| Compound | Symmetry | Case | Theory | Remark | Result | experimental value |
|---|---|---|---|---|---|---|
| Ge₄IrPd₂ | P-1, no. 2 | uniaxial strain ∥ [001]: -1% | PBEsol | doubtful: it relaxed to a cell whose proportions differ from the given one's by over 8% | electronic density of states near the Fermi level (within about 0.2 eV) 0.311 states/eV per atom; strain energy per atom 1.007 meV per atom; stress along the uniaxial loading direction (positive for tension) -1.826 GPa | - |
| scheelite-type O₄VY | - | - | HSE06 | - | theoretical direct gap E_g,dir 4.489 eV | O4VY (I41/amd): optical gap 3.78 eV (at an unstated temperature, by optical absorption, on a single crystal) |